[DFT (r2SCAN)] ZrGeTe₃ (space group Pnma, no. 62), (103) facet: surface energy = 0.07 J/m²
[r²SCAN0] Ruddlesden-Popper ZrBa₂O₄ (space group I4/mmm, no. 139): volume = 16.7 Å³ per atom [lab value: volume 17.16 Å³/atom (diffraction)]
[DFT (PBEsol)] Cr₅Si (space group Cmmm, no. 65): volume = 11.2 Å³ per atom
[r²SCAN+rVV10] CoCaB (space group P4/nmm, no. 129): density = 3.59 g/cm³, energy above competing phases = -17 meV/atom, cohesive energy = 4.80 eV/atom, states at Fermi level = 0.18 per eV per atom